Relaxed structures from a DFT study of Fe on Hf's site in HfO2 (P21/c)

They can include metastable forms and reference structures, such as a clean host or a free molecule. Learned potentials proposed many of the starting structures, and made any amorphous part.

A periodic cell (FeHf23O48, charge +4), relaxed in HSE06 with forces of up to 0.37 eV/Å left:
72
Lattice="5.9776 -5.1817 -5.2301 5.9776 5.1817 -5.2301 3.3847 0 10.4407" pbc="T T T"
O 8.59 0.876 -7.119
Hf 10.269 -0.286 -6.813
Hf 7.405 2.248 -6.402
O 9.017 -1.762 -5.987
O 10.805 1.287 -5.395
O 11.343 -1.254 -5.17
O 6.208 -1.321 -5.127
O 8.017 1.734 -4.438
O 7.87 -3.52 -4.199
Hf 9.748 2.744 -4.184
Hf 9.876 -2.349 -4.119
Hf 11.949 0.242 -3.79
Hf 6.876 0.178 -3.703
Fe 7.139 -4.738 -3.375
O 8.582 -0.939 -3.44
O 5.538 -3.912 -2.784
O 10.388 1.3 -2.784
O 5.291 1.284 -2.719
O 5.849 3.809 -2.566
O 10.952 -1.357 -2.547
O 5.731 -1.346 -2.506
O 12.684 0.873 -1.905
Hf 14.323 -0.244 -1.754
O 7.618 0.825 -1.843
O 2.472 0.893 -1.766
O 7.609 -4.359 -1.733
Hf 9.347 -0.228 -1.566
Hf 4.189 -0.193 -1.499
Hf 6.408 -2.707 -1.062
Hf 6.475 2.347 -1.129
O 8.204 3.407 -0.86
O 8.171 -1.754 -0.844
O 2.977 -1.674 -0.74
O 10.002 1.24 -0.156
O 4.841 1.263 -0.092
O 5.334 -1.261 0.107
O 10.487 -1.282 0.062
O 0.238 -0.046 0.382
O 12.34 1.655 0.737
O 7.173 -3.463 0.759
O 7.176 1.694 0.777
Hf 8.886 -2.379 1.052
Hf 8.901 2.725 1.051
Hf 5.999 0.211 1.515
Hf 11.144 0.172 1.454
O 7.702 4.291 1.693
O 12.818 -0.963 1.84
O 7.7 -0.896 1.81
O 2.391 -0.738 1.851
O 9.598 1.267 2.45
O 9.526 -3.843 2.482
O 4.39 1.316 2.511
O 4.799 -1.352 2.682
O 10.046 -1.339 2.682
O 9.996 3.801 2.802
O 6.734 0.862 3.407
Hf 8.448 -0.211 3.666
Hf 3.43 -0.246 3.795
Hf 10.703 -2.719 4.029
Hf 5.563 -2.823 4.11
Hf 5.594 2.373 4.144
O 7.3 -1.745 4.426
O 7.45 3.43 4.47
O 9.077 -4.056 5.028
O 4.037 1.24 5.124
O 9.162 1.305 5.082
O 4.504 -1.284 5.364
O 6.306 1.69 6.053
Hf 7.971 -2.339 6.314
Hf 7.969 2.714 6.359
Hf 5.111 0.187 6.788
O 6.803 -0.914 7.075

A periodic cell (FeHf23O48, charge +4, net moment 4 μB), relaxed in HSE06 with forces of up to 0.27 eV/Å left:
72
Lattice="5.9776 -5.1817 -5.2301 5.9776 5.1817 -5.2301 3.3847 0 10.4407" pbc="T T T"
O 8.55 0.845 -7.077
Hf 10.22 -0.266 -6.773
Hf 7.398 2.265 -6.398
O 9.007 -1.779 -5.974
O 10.803 1.279 -5.379
O 11.344 -1.268 -5.194
O 6.215 -1.31 -5.118
O 6.092 5.117 -4.924
O 8.002 1.78 -4.415
O 7.905 -3.62 -4.164
Hf 9.766 2.745 -4.185
Hf 9.852 -2.374 -4.119
Hf 11.965 0.225 -3.788
Hf 6.872 0.196 -3.697
O 8.572 -0.933 -3.456
Fe 6.95 -4.953 -3.234
O 5.467 -3.875 -2.761
O 10.393 1.3 -2.785
O 5.306 1.389 -2.699
O 10.942 -1.357 -2.565
O 5.955 3.942 -2.598
O 5.739 -1.303 -2.501
O 12.682 0.859 -1.898
O 7.615 0.813 -1.831
O 2.477 0.891 -1.774
O 7.569 -4.408 -1.687
Hf 14.349 -0.215 -1.719
Hf 9.352 -0.231 -1.569
Hf 4.192 -0.187 -1.501
Hf 6.409 -2.705 -1.071
Hf 6.504 2.342 -1.093
O 8.186 -1.768 -0.858
O 8.227 3.402 -0.888
O 3.015 -1.701 -0.775
O 10.005 1.233 -0.154
O 4.852 1.251 -0.078
O 5.35 -1.269 0.107
O 10.497 -1.284 0.059
O 7.169 -3.455 0.759
O 7.191 1.698 0.767
O 12.323 1.67 0.766
Hf 8.894 -2.385 1.046
Hf 8.921 2.739 1.059
Hf 6.012 0.203 1.518
Hf 11.14 0.168 1.46
O 7.723 4.299 1.699
O 7.719 -0.893 1.8
O 2.427 -0.688 1.762
O 12.844 -0.962 1.861
O 9.603 1.272 2.449
O 9.534 -3.854 2.465
O 4.42 1.317 2.525
O 4.813 -1.35 2.681
O 10.052 -1.354 2.687
O 10.009 3.803 2.79
O 6.75 0.858 3.402
Hf 8.459 -0.223 3.667
Hf 3.442 -0.226 3.779
Hf 10.686 -2.756 4.047
Hf 5.569 -2.827 4.114
Hf 5.586 2.37 4.11
O 7.303 -1.751 4.419
O 7.424 3.42 4.429
O 9.061 -3.966 5.02
O 4.036 1.237 5.113
O 9.159 1.31 5.083
O 4.509 -1.281 5.355
O 6.302 1.691 6.03
Hf 7.985 -2.343 6.322
Hf 7.933 2.713 6.302
Hf 5.115 0.179 6.779
O 6.828 -0.875 7.055

A periodic cell (FeHf23O48, charge -4, net moment 2 μB), relaxed in HSE06 with forces of up to 0.21 eV/Å left:
72
Lattice="5.9776 -5.1817 -5.2301 5.9776 5.1817 -5.2301 3.3847 0 10.4407" pbc="T T T"
O 8.445 0.836 -7.025
Hf 10.307 -0.189 -6.772
Hf 7.339 -2.878 -6.284
Hf 7.284 2.395 -6.314
O 9.041 -1.714 -6.051
O 6.14 3.845 -5.256
O 10.766 1.241 -5.244
O 11.328 -1.322 -5.074
O 6.235 -1.247 -5.134
O 8.034 -3.458 -4.514
O 8.013 1.73 -4.435
Hf 9.657 -2.427 -4.157
Hf 9.744 2.827 -4.136
Hf 6.857 0.213 -3.718
Hf 11.95 0.199 -3.726
O 8.579 -0.863 -3.401
Fe 6.85 -4.969 -2.919
O 5.292 1.271 -2.76
O 10.396 1.356 -2.704
O 5.059 -3.719 -2.636
O 5.836 -1.324 -2.527
O 10.864 -1.322 -2.472
O 5.728 3.69 -2.498
O 8.077 -3.747 -1.905
O 2.537 0.847 -1.871
O 7.63 0.921 -1.851
O 12.709 0.889 -1.859
Hf 4.242 -0.268 -1.563
Hf 9.315 -0.216 -1.509
Hf 14.468 -0.202 -1.53
Hf 6.447 -2.91 -1.134
Hf 6.412 2.353 -1.086
O 3.04 -1.739 -0.828
O 8.119 3.485 -0.768
O 8.087 -1.548 -0.675
O 4.883 1.213 -0.152
O 9.975 1.255 -0.117
O 5.338 -1.276 0.098
O 10.478 -1.262 0.121
O 7.206 -3.519 0.767
O 7.219 1.663 0.777
O 12.277 1.716 0.767
Hf 8.914 -2.382 1.06
Hf 8.903 2.821 1.067
Hf 6.023 0.181 1.5
Hf 11.148 0.212 1.545
O 2.623 -0.922 1.83
O 12.848 -0.861 1.779
O 7.695 4.272 1.821
O 7.71 -0.936 1.86
O 9.584 -3.898 2.422
O 4.55 1.326 2.436
O 9.539 1.335 2.484
O 10.029 -1.36 2.702
O 4.968 -1.319 2.715
O 10.056 3.847 2.659
O 6.809 0.901 3.382
Hf 3.247 -0.177 3.591
Hf 8.485 -0.247 3.694
Hf 5.562 -2.796 4.123
Hf 5.588 2.363 4.108
O 7.241 -1.664 4.425
O 7.21 3.53 4.418
O 8.976 -3.802 4.921
O 9.108 1.228 5.091
O 4.068 1.269 5.098
O 4.476 -1.268 5.316
O 6.368 1.7 5.985
Hf 8.095 -2.439 6.271
Hf 8.078 2.846 6.268
Hf 5.176 0.201 6.692
O 6.876 -0.917 7.003

A periodic cell (FeHf23O48, charge +2, net moment 4 μB), relaxed in HSE06 with forces of up to 0.12 eV/Å left:
72
Lattice="5.9776 -5.1817 -5.2301 5.9776 5.1817 -5.2301 3.3847 0 10.4407" pbc="T T T"
O 8.522 0.887 -7.047
Hf 10.205 -0.245 -6.756
Hf 7.296 -2.79 -6.36
Hf 7.364 2.355 -6.348
O 8.988 -1.757 -5.963
O 10.833 1.28 -5.399
O 11.296 -1.277 -5.123
O 6.204 -1.213 -5.105
O 6.191 4.315 -4.957
O 7.76 -3.678 -4.36
O 8.046 1.742 -4.427
Hf 9.773 2.778 -4.176
Hf 9.773 -2.394 -4.108
Hf 6.872 0.232 -3.701
Hf 11.991 0.204 -3.738
O 8.554 -0.927 -3.419
O 5.43 -3.938 -2.851
O 10.416 1.307 -2.777
O 5.32 1.387 -2.715
O 10.902 -1.365 -2.533
O 5.751 -1.33 -2.493
O 5.905 3.908 -2.494
O 7.592 -4.372 -1.856
O 12.709 0.856 -1.858
O 2.499 0.906 -1.808
O 7.623 0.853 -1.812
Hf 14.429 -0.227 -1.593
Hf 4.207 -0.179 -1.516
Hf 9.343 -0.226 -1.549
Hf 6.43 -2.77 -1.119
Hf 6.48 2.364 -1.071
O 8.166 -1.753 -0.838
O 3.048 -1.692 -0.788
O 8.182 3.458 -0.805
O 9.995 1.249 -0.141
O 4.856 1.259 -0.094
O 5.373 -1.269 0.108
O 10.472 -1.261 0.093
O 7.2 -3.506 0.726
O 7.191 1.705 0.802
O 12.288 1.729 0.802
Hf 8.891 -2.378 1.059
Hf 8.923 2.788 1.081
Hf 6.013 0.206 1.516
Hf 11.126 0.203 1.498
O 7.716 -0.894 1.813
O 2.499 -0.83 1.824
Fe 1.006 0.127 1.777
O 7.722 4.285 1.784
O 12.83 -0.912 1.859
O 9.555 -3.849 2.459
O 4.407 1.306 2.495
O 9.579 1.302 2.474
O 4.848 -1.352 2.7
O 10.039 -1.337 2.716
O 10.035 3.828 2.748
O 6.733 0.843 3.418
Hf 3.409 -0.229 3.74
Hf 8.476 -0.198 3.692
Hf 5.581 -2.824 4.131
Hf 5.601 2.376 4.144
O 7.317 -1.752 4.408
O 7.353 3.451 4.417
O 8.883 -3.728 4.89
O 4.028 1.255 5.095
O 9.151 1.346 5.087
O 4.514 -1.255 5.339
O 6.347 1.747 6.023
Hf 8.018 -2.345 6.331
Hf 8.08 2.866 6.303
Hf 5.163 0.245 6.739
O 6.855 -0.844 7.032

A periodic cell (FeHf23O48, charge +4, net moment 6 μB), relaxed in HSE06 with forces of up to 0.11 eV/Å left:
72
Lattice="5.9776 -5.1817 -5.2301 5.9776 5.1817 -5.2301 3.3847 0 10.4407" pbc="T T T"
O 8.531 0.877 -7.069
Hf 10.178 -0.253 -6.745
Hf 7.383 2.34 -6.356
O 8.987 -1.748 -5.953
O 10.831 1.286 -5.415
O 11.318 -1.264 -5.142
O 6.221 -1.227 -5.119
O 6.196 4.348 -4.927
O 8.046 1.747 -4.43
O 7.803 -3.721 -4.341
Hf 9.796 2.747 -4.199
Hf 9.836 -2.36 -4.124
Hf 4.82 2.924 -4.136
Hf 12.014 0.218 -3.753
Hf 6.876 0.222 -3.697
O 8.545 -0.963 -3.42
O 5.443 -3.956 -2.889
O 10.42 1.3 -2.787
O 5.338 1.42 -2.704
O 10.924 -1.351 -2.555
O 5.725 -1.33 -2.509
O 5.93 3.928 -2.489
O 12.709 0.867 -1.867
O 7.576 -4.385 -1.849
O 7.627 0.834 -1.816
O 2.471 0.917 -1.785
Hf 9.343 -0.228 -1.559
Hf 14.395 -0.214 -1.58
Hf 4.203 -0.157 -1.524
Hf 6.429 -2.747 -1.117
Hf 6.497 2.334 -1.055
O 8.178 -1.76 -0.843
O 3.052 -1.688 -0.803
O 8.186 3.45 -0.833
O 9.993 1.229 -0.144
O 4.845 1.255 -0.082
O 5.376 -1.263 0.104
O 10.502 -1.291 0.08
O 7.204 -3.496 0.711
O 7.177 1.695 0.811
O 12.293 1.715 0.794
Hf 8.879 -2.368 1.054
Hf 8.903 2.761 1.081
Hf 5.996 0.185 1.533
Hf 11.128 0.196 1.479
O 7.706 -0.885 1.824
O 2.446 -0.798 1.79
O 7.735 4.287 1.786
O 12.816 -1.002 1.865
Fe 0.939 0.07 1.862
O 9.532 -3.831 2.463
O 4.404 1.324 2.508
O 9.587 1.307 2.476
O 4.812 -1.345 2.695
O 10.038 -1.317 2.686
O 10.034 3.842 2.764
O 6.723 0.851 3.477
Hf 8.471 -0.187 3.691
Hf 3.421 -0.214 3.769
Hf 10.659 -2.73 4.029
Hf 5.564 -2.832 4.121
Hf 5.579 2.414 4.086
O 7.307 -1.745 4.409
O 7.351 3.452 4.444
O 8.903 -3.706 4.887
O 4.086 1.244 5.128
O 9.145 1.352 5.096
O 4.493 -1.283 5.352
O 6.403 1.723 6.073
Hf 7.992 -2.33 6.313
Hf 5.061 0.141 6.803
O 6.848 -0.776 6.994

A periodic cell (FeHf23O48, charge +3, net moment 5 μB), relaxed in HSE06 with forces of up to 0.25 eV/Å left:
72
Lattice="5.9776 -5.1817 -5.2301 5.9776 5.1817 -5.2301 3.3847 0 10.4407" pbc="T T T"
O 8.546 0.869 -7.061
Hf 10.223 -0.253 -6.755
Hf 7.291 -2.782 -6.35
Hf 7.399 2.342 -6.361
O 8.988 -1.753 -5.96
O 10.841 1.285 -5.405
O 11.302 -1.272 -5.127
O 6.208 -1.206 -5.105
O 6.239 4.337 -4.97
O 7.78 -3.663 -4.36
O 8.053 1.753 -4.438
Hf 9.782 2.787 -4.178
Hf 9.773 -2.39 -4.122
Hf 4.861 2.954 -4.125
Hf 11.997 0.216 -3.753
Hf 6.884 0.235 -3.696
O 8.559 -0.924 -3.415
O 5.448 -3.936 -2.859
O 10.425 1.316 -2.78
O 5.345 1.421 -2.712
O 10.907 -1.353 -2.545
O 5.738 -1.313 -2.495
O 5.948 3.939 -2.495
O 7.621 -4.345 -1.861
O 12.716 0.866 -1.87
O 2.501 0.93 -1.844
O 7.632 0.86 -1.815
Hf 9.339 -0.22 -1.553
Hf 14.411 -0.223 -1.583
Hf 4.212 -0.152 -1.525
Hf 6.432 -2.758 -1.121
Hf 6.485 2.365 -1.064
O 3.069 -1.687 -0.812
O 8.178 -1.744 -0.824
O 8.185 3.457 -0.798
O 10.001 1.224 -0.133
O 4.855 1.257 -0.091
O 5.385 -1.261 0.114
O 10.507 -1.297 0.096
O 7.219 -3.515 0.707
O 7.187 1.692 0.809
O 12.297 1.709 0.807
Hf 8.89 -2.376 1.068
Hf 8.909 2.761 1.082
Hf 6.008 0.196 1.532
Hf 11.139 0.186 1.499
O 7.716 -0.891 1.835
O 2.525 -0.803 1.827
Fe 1.047 0.168 1.784
O 7.721 4.272 1.801
O 12.828 -1 1.861
O 9.542 -3.848 2.467
O 4.429 1.326 2.511
O 9.594 1.297 2.483
O 4.853 -1.344 2.711
O 10.048 -1.34 2.715
O 10.041 3.834 2.744
O 6.741 0.857 3.486
Hf 8.49 -0.201 3.705
Hf 3.419 -0.231 3.754
Hf 5.582 -2.832 4.135
Hf 5.584 2.419 4.087
O 7.315 -1.751 4.416
O 7.355 3.459 4.453
O 8.882 -3.73 4.898
O 4.1 1.243 5.128
O 9.158 1.365 5.095
O 4.502 -1.287 5.349
O 6.437 1.714 6.054
Hf 8.019 -2.339 6.327
Hf 5.078 0.143 6.792
O 6.855 -0.802 6.993

A periodic cell (FeHf23O48, charge +4), relaxed in DD-RSH-CAM with forces of up to 0.33 eV/Å left:
72
Lattice="5.9776 -5.1817 -5.2301 5.9776 5.1817 -5.2301 3.3847 0 10.4407" pbc="T T T"
O 8.586 0.87 -7.115
Hf 10.272 -0.264 -6.797
Hf 7.408 2.252 -6.411
Hf 7.32 -2.784 -6.336
O 8.991 -1.734 -5.964
O 10.839 1.277 -5.389
O 11.307 -1.28 -5.16
O 6.176 -1.284 -5.112
O 6.13 5.119 -4.966
O 8.057 1.683 -4.457
O 7.905 -3.525 -4.264
Hf 9.775 -2.42 -4.115
Hf 9.728 2.809 -4.149
Hf 11.932 0.218 -3.785
Hf 6.841 0.188 -3.705
Fe 7.057 -4.84 -3.381
O 8.543 -0.935 -3.397
O 5.492 -3.894 -2.797
O 10.394 1.315 -2.781
O 5.298 1.304 -2.711
O 5.856 3.845 -2.572
O 10.899 -1.354 -2.542
O 5.74 -1.323 -2.492
O 7.647 0.894 -1.855
O 12.694 0.881 -1.923
O 7.673 -4.283 -1.761
O 2.511 0.912 -1.806
Hf 14.353 -0.215 -1.709
Hf 9.371 -0.203 -1.554
Hf 4.196 -0.202 -1.496
Hf 6.41 -2.759 -1.095
Hf 6.432 2.378 -1.11
O 2.98 -1.686 -0.754
O 8.126 -1.664 -0.796
O 8.159 3.447 -0.829
O 10.006 1.247 -0.15
O 4.859 1.265 -0.091
O 5.317 -1.27 0.113
O 10.483 -1.286 0.072
O 7.207 -3.493 0.741
O 7.214 1.65 0.747
O 12.332 1.651 0.743
Hf 8.922 -2.405 1.066
Hf 8.921 2.732 1.067
Hf 5.998 0.191 1.515
Hf 11.142 0.16 1.467
O 7.675 4.253 1.724
O 7.699 -0.934 1.821
O 2.471 -0.777 1.825
O 12.8 -0.98 1.865
O 9.558 -3.878 2.463
O 4.455 1.309 2.515
O 9.61 1.255 2.454
O 10.033 -1.367 2.711
O 4.844 -1.342 2.705
O 9.985 3.79 2.783
O 6.784 0.884 3.377
Hf 3.403 -0.213 3.746
Hf 8.471 -0.221 3.683
Hf 5.574 -2.81 4.116
Hf 5.605 2.372 4.123
O 7.284 -1.727 4.435
O 7.42 3.446 4.472
O 9.035 -3.983 5.001
O 4.055 1.257 5.101
O 9.18 1.334 5.09
O 4.479 -1.283 5.357
O 6.336 1.663 6.019
Hf 8.003 -2.376 6.34
Hf 7.964 2.736 6.353
Hf 5.131 0.177 6.766
O 6.805 -0.942 7.09

A periodic cell (FeHf23O48, charge +4, net moment 4 μB), relaxed in DD-RSH-CAM with forces of up to 0.20 eV/Å left:
72
Lattice="5.9776 -5.1817 -5.2301 5.9776 5.1817 -5.2301 3.3847 0 10.4407" pbc="T T T"
O 8.526 0.878 -7.093
Hf 10.201 -0.214 -6.778
Hf 7.33 -2.753 -6.406
Hf 7.374 2.28 -6.397
O 9.012 -1.72 -5.981
O 10.828 1.292 -5.349
O 11.324 -1.256 -5.167
O 6.211 -1.319 -5.131
O 6.109 5.119 -5.061
O 7.988 1.743 -4.391
O 7.961 -3.465 -4.295
Hf 9.835 -2.367 -4.119
Hf 9.684 2.836 -4.112
Hf 6.843 0.156 -3.779
Hf 11.943 0.232 -3.794
O 8.569 -0.94 -3.407
O 10.37 1.303 -2.767
O 5.413 -3.82 -2.715
O 5.356 1.314 -2.697
O 10.963 -1.354 -2.551
O 5.764 -1.258 -2.507
O 5.794 3.842 -2.545
O 12.721 0.941 -1.992
O 7.699 0.896 -1.853
O 2.496 0.91 -1.802
Hf 14.35 -0.205 -1.721
Hf 9.464 -0.283 -1.552
O 7.62 -4.307 -1.528
Hf 4.169 -0.194 -1.498
Hf 6.348 -2.676 -1.092
Hf 6.383 2.435 -1.066
O 8.174 3.381 -0.862
O 8.107 -1.601 -0.798
O 2.977 -1.692 -0.745
O 10.026 1.203 -0.153
O 4.829 1.275 -0.093
O 5.308 -1.264 0.119
O 10.513 -1.313 0.054
O 7.295 -3.6 0.577
O 7.189 1.626 0.705
O 12.339 1.645 0.744
Hf 8.94 -2.378 1.017
Hf 8.879 2.723 1.053
Hf 6.01 0.181 1.522
Hf 11.135 0.178 1.465
O 7.667 4.24 1.73
O 7.682 -0.994 1.834
O 12.8 -0.955 1.862
O 2.577 -0.761 1.882
Fe 0.926 0.132 1.957
O 9.553 -3.861 2.433
O 9.59 1.267 2.442
O 4.468 1.328 2.52
O 4.906 -1.353 2.734
O 10.045 -1.352 2.674
O 9.986 3.802 2.777
O 6.8 0.872 3.36
Hf 8.456 -0.251 3.654
Hf 3.445 -0.26 3.758
Hf 5.59 -2.817 4.128
Hf 5.642 2.335 4.116
O 7.288 -1.722 4.466
O 7.438 3.436 4.477
O 9.053 -3.935 4.986
O 4.093 1.233 5.091
O 9.161 1.289 5.078
O 4.469 -1.307 5.363
O 6.338 1.652 6.028
Hf 7.985 -2.374 6.343
Hf 7.931 2.723 6.357
Hf 5.114 0.161 6.765
O 6.806 -0.93 7.099

A periodic cell (FeHf23O48, charge +3, net moment 1 μB), relaxed in DD-RSH-CAM with forces of up to 0.25 eV/Å left:
72
Lattice="5.9776 -5.1817 -5.2301 5.9776 5.1817 -5.2301 3.3847 0 10.4407" pbc="T T T"
O 8.569 0.848 -7.086
Hf 10.241 -0.282 -6.781
Hf 7.422 2.267 -6.402
Hf 7.312 -2.804 -6.319
O 8.996 -1.768 -5.975
O 10.835 1.266 -5.385
O 11.305 -1.286 -5.173
O 6.174 -1.267 -5.112
O 6.079 5.139 -4.981
O 8.041 1.76 -4.438
O 7.874 -3.545 -4.253
Hf 9.816 2.704 -4.199
Hf 9.745 -2.424 -4.11
Hf 11.965 0.191 -3.783
Hf 6.881 0.205 -3.696
O 8.583 -0.892 -3.43
Fe 6.92 -4.822 -3.332
O 5.439 -3.859 -2.776
O 10.418 1.283 -2.786
O 5.308 1.363 -2.711
O 5.922 3.928 -2.6
O 10.905 -1.388 -2.546
O 5.753 -1.302 -2.495
O 12.681 0.853 -1.904
O 7.626 -4.333 -1.755
O 2.502 0.898 -1.804
O 7.621 0.852 -1.844
Hf 14.351 -0.217 -1.709
Hf 9.341 -0.225 -1.563
Hf 4.209 -0.192 -1.502
Hf 6.457 -2.737 -1.088
Hf 6.48 2.362 -1.1
O 8.201 3.427 -0.877
O 3.031 -1.697 -0.766
O 8.177 -1.723 -0.806
O 10.007 1.239 -0.159
O 4.868 1.246 -0.088
O 5.359 -1.275 0.112
O 10.495 -1.287 0.084
O 7.183 -3.478 0.761
O 7.206 1.683 0.753
O 12.309 1.674 0.763
Hf 8.895 -2.388 1.074
Hf 8.919 2.73 1.054
Hf 6.022 0.202 1.514
Hf 11.144 0.159 1.47
O 7.706 4.264 1.722
O 7.714 -0.909 1.833
O 2.426 -0.803 1.768
O 12.826 -0.968 1.868
O 9.616 1.265 2.446
O 9.552 -3.875 2.471
O 4.421 1.277 2.507
O 4.807 -1.36 2.691
O 10.039 -1.371 2.724
O 10.004 3.795 2.794
O 6.762 0.875 3.386
Hf 8.467 -0.225 3.678
Hf 3.422 -0.209 3.787
Hf 5.578 -2.828 4.118
Hf 5.599 2.37 4.12
O 7.282 -1.732 4.434
O 7.415 3.433 4.456
O 8.979 -3.95 4.99
O 4.055 1.25 5.116
O 9.185 1.348 5.081
O 4.489 -1.276 5.362
O 6.33 1.679 6.022
Hf 7.989 -2.34 6.329
Hf 7.954 2.735 6.325
Hf 5.132 0.189 6.782
O 6.822 -0.903 7.079

A periodic cell (FeHf23O48, charge +3, net moment 5 μB), relaxed in DD-RSH-CAM with forces of up to 0.14 eV/Å left:
72
Lattice="5.9776 -5.1817 -5.2301 5.9776 5.1817 -5.2301 3.3847 0 10.4407" pbc="T T T"
O 8.573 0.884 -7.1
Hf 10.251 -0.266 -6.799
Hf 7.418 2.284 -6.403
Hf 7.355 -2.81 -6.304
O 9.004 -1.724 -6.001
O 10.895 1.248 -5.334
O 11.301 -1.316 -5.179
O 6.171 -1.263 -5.114
O 6.023 5.113 -5.059
O 8.057 1.737 -4.455
O 7.955 -3.5 -4.368
Hf 9.815 2.703 -4.171
Hf 9.705 -2.451 -4.144
Hf 11.866 0.082 -3.742
Hf 6.881 0.212 -3.713
O 8.579 -0.903 -3.416
Fe 6.911 -4.82 -3.339
O 10.39 1.269 -2.768
O 5.34 -3.807 -2.712
O 5.293 1.318 -2.734
O 5.842 3.841 -2.585
O 10.903 -1.376 -2.533
O 5.766 -1.292 -2.501
O 12.712 0.946 -2.003
O 7.614 0.858 -1.86
O 2.53 0.908 -1.831
Hf 14.343 -0.195 -1.73
O 7.627 -4.304 -1.598
Hf 9.307 -0.22 -1.552
Hf 4.207 -0.197 -1.503
Hf 6.418 -2.705 -1.127
Hf 6.45 2.349 -1.119
O 8.186 3.417 -0.881
O 8.163 -1.705 -0.759
O 3.02 -1.673 -0.723
O 10.005 1.246 -0.155
O 4.871 1.225 -0.095
O 5.377 -1.309 0.126
O 10.521 -1.268 0.083
O 7.21 1.647 0.742
O 12.325 1.665 0.723
O 7.274 -3.555 0.762
Hf 8.9 2.725 1.047
Hf 9.029 -2.324 1.09
Hf 6.021 0.188 1.519
Hf 11.16 0.196 1.475
O 7.666 4.249 1.713
O 2.491 -0.887 1.849
O 7.694 -0.991 1.851
O 12.811 -0.955 1.855
O 9.611 1.276 2.446
O 9.576 -3.857 2.464
O 4.429 1.275 2.511
O 4.839 -1.364 2.708
O 10.057 -1.342 2.719
O 9.985 3.81 2.784
O 6.79 0.888 3.359
Hf 8.474 -0.232 3.682
Hf 3.408 -0.201 3.806
Hf 5.571 -2.808 4.111
Hf 5.622 2.358 4.111
O 7.394 3.457 4.446
O 7.259 -1.69 4.46
O 8.978 -3.933 4.983
O 4.066 1.272 5.127
O 9.186 1.365 5.073
O 4.469 -1.262 5.367
O 6.342 1.666 6.003
Hf 7.985 -2.341 6.337
Hf 7.955 2.747 6.332
Hf 5.139 0.188 6.78
O 6.797 -0.941 7.108

A periodic cell (FeHf23O48, charge +2), relaxed in DD-RSH-CAM with forces of up to 0.45 eV/Å left:
72
Lattice="5.9776 -5.1817 -5.2301 5.9776 5.1817 -5.2301 3.3847 0 10.4407" pbc="T T T"
O 8.518 0.912 -7.058
Hf 10.206 -0.189 -6.747
Hf 7.345 2.379 -6.305
O 9.032 -1.746 -5.889
O 10.867 1.31 -5.367
O 6.244 -1.224 -5.138
O 11.387 -1.205 -5.092
O 6.162 4.077 -4.94
O 7.079 -3.839 -4.598
O 8.096 1.684 -4.444
Hf 9.775 2.801 -4.172
Hf 9.972 -2.271 -4.104
Hf 6.912 0.201 -3.714
Hf 12.069 0.27 -3.692
O 8.595 -0.978 -3.381
O 5.336 -4.023 -2.798
O 5.365 1.323 -2.726
O 10.492 1.341 -2.745
O 5.772 -1.37 -2.51
O 10.967 -1.302 -2.503
O 5.838 3.851 -2.444
O 7.608 -4.3 -1.973
O 7.679 0.88 -1.849
O 2.557 0.955 -1.831
O 12.843 0.955 -1.848
Hf 4.223 -0.19 -1.523
Hf 9.366 -0.214 -1.532
Hf 14.475 -0.249 -1.529
Hf 6.463 -2.807 -1.141
Hf 6.512 2.336 -1.084
O 3.036 -1.67 -0.754
O 8.159 -1.701 -0.81
O 8.168 3.502 -0.787
O 4.885 1.298 -0.103
O 10.038 1.273 -0.136
O 5.361 -1.244 0.104
O 10.475 -1.25 0.094
O 7.253 -3.515 0.69
O 12.38 1.672 0.746
O 7.223 1.693 0.773
Hf 8.9 -2.36 1.043
Hf 8.93 2.805 1.084
Hf 6.024 0.208 1.513
Hf 11.155 0.232 1.498
O 2.411 -0.852 1.801
O 7.694 -0.918 1.843
Fe 0.859 -0.065 1.838
O 12.787 -0.974 1.915
O 7.751 4.281 1.863
O 9.599 -3.819 2.45
O 9.595 1.338 2.474
O 4.428 1.359 2.465
O 4.814 -1.301 2.697
O 10.032 -1.28 2.677
O 10.05 3.858 2.773
O 6.758 0.894 3.375
Hf 3.348 -0.179 3.703
Hf 8.464 -0.176 3.694
Hf 10.74 -2.684 3.957
Hf 5.604 -2.782 4.14
Hf 5.61 2.376 4.152
O 7.301 -1.671 4.474
O 7.316 3.488 4.457
O 9.266 -3.768 5.043
O 4.028 1.26 5.075
O 9.158 1.31 5.095
O 4.507 -1.256 5.351
O 6.352 1.688 5.983
Hf 8.055 -2.348 6.328
Hf 8.057 2.817 6.326
Hf 5.169 0.222 6.74
O 6.852 -0.9 7.08
